{"formula": "trigonal indium gallium phosphide InGaP2", "sg": "P3m1", "case": "(0001)-plane biaxial strain: -1.6%", "xc": "DFT (PBE)", "unit-cell parameter a [angstrom]": 3.977, "c-axis lattice parameter [angstrom]": 6.723, "calculated density [g/cm³]": 4.445, "avg. NN distance rNN [angstrom]": 2.422, "distance from phosphorus to the closest atom in its first coordination shell [angstrom]": 2.381, "longest P–X distance (X = first-shell neighbor) [angstrom]": 2.574}
{"formula": "Fe2PtPdNi8", "sg": "P2/m", "xc": "DFT (PBE)", "unit-cell parameter a [angstrom]": 5.149, "unit cell dimension b [angstrom]": 3.604, "c-axis lattice parameter [angstrom]": 8.104, "calculated density [g/cm³]": 10.27, "avg. NN distance rNN [angstrom]": 2.503, "lattice parameter β (conventional cell) [deg]": 108.3}
{"formula": "orthorhombic RuCuAl2 intermetallic", "sg": "Cmme", "case": "uniaxial strain ε = -2.4% along [100]", "xc": "r2SCAN meta-GGA", "unit-cell parameter a [angstrom]": 4.948, "unit cell dimension b [angstrom]": 8.188, "c-axis lattice parameter [angstrom]": 5.134, "calculated density [g/cm³]": 6.979, "avg. NN distance rNN [angstrom]": 2.510, "distance from copper to the closest atom in its first coordination shell [angstrom]": 2.474}
{"formula": "tetragonal LuPb2AsO6", "sg": "P4/mmm", "case": "15 GPa", "xc": "r2SCAN meta-GGA", "unit-cell parameter a [angstrom]": 4.037, "c-axis lattice parameter [angstrom]": 7.616, "calculated density [g/cm³]": 10.17, "avg. NN distance rNN [angstrom]": 2.062, "distance from oxygen to the closest atom in its first coordination shell [angstrom]": 1.685, "longest O–X distance (X = first-shell neighbor) [angstrom]": 2.018}
{"formula": "TiNbAlC", "sg": "P-6m2", "case": "+3% uniaxial strain along [0001]", "xc": "DFT (PBEsol)", "unit-cell parameter a [angstrom]": 3.034, "c-axis lattice parameter [angstrom]": 14.21, "calculated density [g/cm³]": 5.271, "avg. NN distance rNN [angstrom]": 2.319, "distance from aluminum to the closest atom in its first coordination shell [angstrom]": 2.915, "longest Al–X distance (X = first-shell neighbor) [angstrom]": 3.034}
{"formula": "monoclinic Hf2Ni2GeSi3", "sg": "Pm", "case": "uniaxial strain ε = +1% along [100]", "xc": "DFT (PBE)", "unit-cell parameter a [angstrom]": 5.583, "unit cell dimension b [angstrom]": 3.682, "c-axis lattice parameter [angstrom]": 6.403, "calculated density [g/cm³]": 7.962, "avg. NN distance rNN [angstrom]": 2.435, "distance from silicon to the closest atom in its first coordination shell [angstrom]": 2.301}
{"formula": "La5Ni2Al3", "sg": "Cmcm", "xc": "DFT (PBE)", "unit-cell parameter a [angstrom]": 14.27, "unit cell dimension b [angstrom]": 6.887, "c-axis lattice parameter [angstrom]": 10.43}
{"formula": "hexagonal Cr2SbTe", "sg": "P-6m2", "case": "(0001)-plane biaxial strain: +2.4%", "xc": "r2SCAN meta-GGA", "unit-cell parameter a [angstrom]": 4.153, "c-axis lattice parameter [angstrom]": 6.150, "calculated density [g/cm³]": 6.386, "avg. NN distance rNN [angstrom]": 2.837, "distance from tellurium to the closest atom in its first coordination shell [angstrom]": 2.872, "longest Te–X distance (X = first-shell neighbor) [angstrom]": 2.872}
{"formula": "Pb2RuTaO6", "sg": "Pmm2", "xc": "DFT (PBEsol)", "unit-cell parameter a [angstrom]": 4.008, "unit cell dimension b [angstrom]": 7.963, "c-axis lattice parameter [angstrom]": 4.005, "calculated density [g/cm³]": 10.29, "avg. NN distance rNN [angstrom]": 2.084}
{"formula": "sarcopside-type Ni3P2O8", "case": "uniaxial strain ε = +2% along [010]", "xc": "DFT (PBEsol)", "unit-cell parameter a [angstrom]": 5.745, "unit cell dimension b [angstrom]": 4.757, "c-axis lattice parameter [angstrom]": 9.992, "calculated density [g/cm³]": 4.452, "avg. NN distance rNN [angstrom]": 1.661, "distance from nickel to the closest atom in its first coordination shell [angstrom]": 1.987, "measured": "Ni3P2O8 (P21/c): a = 5.83, b = 4.7, c = 10.107 Å (diffraction, on the paper's own axes)"}
{"formula": "RbLiTa2O6", "sg": "P4/mmm", "xc": "DFT (PBEsol)", "unit-cell parameter a [angstrom]": 5.631, "c-axis lattice parameter [angstrom]": 3.976, "calculated density [g/cm³]": 7.247, "avg. NN distance rNN [angstrom]": 2.152}
{"formula": "V2W3", "sg": "C2/m", "case": "+1.2% uniaxial strain along [001]", "xc": "DFT (PBEsol)", "unit-cell parameter a [angstrom]": 12.54, "unit cell dimension b [angstrom]": 4.326, "c-axis lattice parameter [angstrom]": 2.733, "calculated density [g/cm³]": 14.80, "avg. NN distance rNN [angstrom]": 2.599, "distance from vanadium to the closest atom in its first coordination shell [angstrom]": 2.585}
{"formula": "tetragonal Zn3Sn intermetallic", "sg": "I4/mmm", "xc": "r2SCAN meta-GGA", "unit-cell parameter a [angstrom]": 4.126, "c-axis lattice parameter [angstrom]": 8.301, "calculated density [g/cm³]": 7.401, "avg. NN distance rNN [angstrom]": 2.917}
{"formula": "rhombohedral In5P3As2", "sg": "R3m", "case": "uniaxial strain ε = +1% along [0001]", "xc": "DFT (PBEsol)", "unit-cell parameter a [angstrom]": 4.207, "c-axis lattice parameter [angstrom]": 52.17, "calculated density [g/cm³]": 5.088, "avg. NN distance rNN [angstrom]": 2.576, "distance from phosphorus to the closest atom in its first coordination shell [angstrom]": 2.558, "longest P–X distance (X = first-shell neighbor) [angstrom]": 2.570}
{"formula": "monoclinic cadmium manganese selenide CdMnSe2", "sg": "Cm", "case": "uniaxial strain ε = +2.25% along [001]", "xc": "DFT (PBEsol)", "unit-cell parameter a [angstrom]": 7.193, "unit cell dimension b [angstrom]": 4.166, "c-axis lattice parameter [angstrom]": 7.403, "calculated density [g/cm³]": 5.201, "avg. NN distance rNN [angstrom]": 2.523, "distance from cadmium to the closest atom in its first coordination shell [angstrom]": 2.616}
{"formula": "orthorhombic hafnium titanium carbide Hf4TiC5", "sg": "Immm", "case": "(100)-plane biaxial strain: +0.8%", "xc": "r2SCAN meta-GGA", "unit-cell parameter a [angstrom]": 3.229, "unit cell dimension b [angstrom]": 4.622, "c-axis lattice parameter [angstrom]": 16.32, "calculated density [g/cm³]": 11.21, "avg. NN distance rNN [angstrom]": 2.283, "distance from hafnium to the closest atom in its first coordination shell [angstrom]": 2.276}
{"formula": "trigonal LiAu2 intermetallic", "sg": "P-3m1", "case": "(0001)-plane biaxial strain: +2.4%", "xc": "DFT (PBEsol)", "unit-cell parameter a [angstrom]": 2.892, "c-axis lattice parameter [angstrom]": 6.728, "calculated density [g/cm³]": 13.66, "avg. NN distance rNN [angstrom]": 2.692, "distance from lithium to the closest atom in its first coordination shell [angstrom]": 2.692, "longest Li–X distance (X = first-shell neighbor) [angstrom]": 2.892}
{"formula": "tetragonal strontium zirconium ruthenium oxide Sr2ZrRuO6", "sg": "I4/m", "case": "3 GPa", "xc": "DFT (PBEsol)", "unit-cell parameter a [angstrom]": 5.601, "c-axis lattice parameter [angstrom]": 8.041, "calculated density [g/cm³]": 6.104, "avg. NN distance rNN [angstrom]": 2.099, "distance from zirconium to the closest atom in its first coordination shell [angstrom]": 2.055, "longest Zr–X distance (X = first-shell neighbor) [angstrom]": 2.056}
{"formula": "orthorhombic neodymium manganese boride Nd5Mn14B10", "sg": "Fmmm", "xc": "DFT (PBE)", "unit-cell parameter a [angstrom]": 5.292, "unit cell dimension b [angstrom]": 9.335, "c-axis lattice parameter [angstrom]": 29.31}
{"formula": "NbWSe4", "case": "sheet", "xc": "DFT (PBEsol)", "unit-cell parameter a [angstrom]": 3.354, "unit cell dimension b [angstrom]": 5.804, "avg. NN distance rNN [angstrom]": 2.536, "vertical distance between the top and bottom atoms [angstrom]": 3.405}
{"formula": "HfZrO3Te", "case": "atomically thin sheet, uniaxial strain of +1% parallel to the shortest primitive vector", "xc": "DFT (PBEsol)", "unit-cell parameter a [angstrom]": 3.244, "unit cell dimension b [angstrom]": 3.975, "avg. NN distance rNN [angstrom]": 2.168, "vertical distance between the top and bottom atoms [angstrom]": 5.679, "distance from zirconium to the closest atom in its first coordination shell [angstrom]": 2.095, "longest Zr–X distance (X = first-shell neighbor) [angstrom]": 2.287}
{"formula": "Er2Co12P7", "sg": "P-6", "xc": "DFT (PBE)", "unit-cell parameter a [angstrom]": 8.986, "c-axis lattice parameter [angstrom]": 3.570}
{"formula": "rhombohedral manganese iron silicide Mn3FeSi4", "sg": "R3", "case": "uniaxial strain ε = +2% along [0001]", "xc": "DFT (PBE)", "unit-cell parameter a [angstrom]": 6.342, "c-axis lattice parameter [angstrom]": 7.922, "calculated density [g/cm³]": 6.013, "avg. NN distance rNN [angstrom]": 2.283, "distance from iron to the closest atom in its first coordination shell [angstrom]": 2.295, "longest Fe–X distance (X = first-shell neighbor) [angstrom]": 2.772}
{"formula": "W4SeS7", "sg": "Cm", "xc": "PBE+D3(BJ)", "unit-cell parameter a [angstrom]": 25.06, "unit cell dimension b [angstrom]": 3.168, "c-axis lattice parameter [angstrom]": 5.485, "calculated density [g/cm³]": 8.119, "avg. NN distance rNN [angstrom]": 2.417, "lattice parameter β (conventional cell) [deg]": 102.6}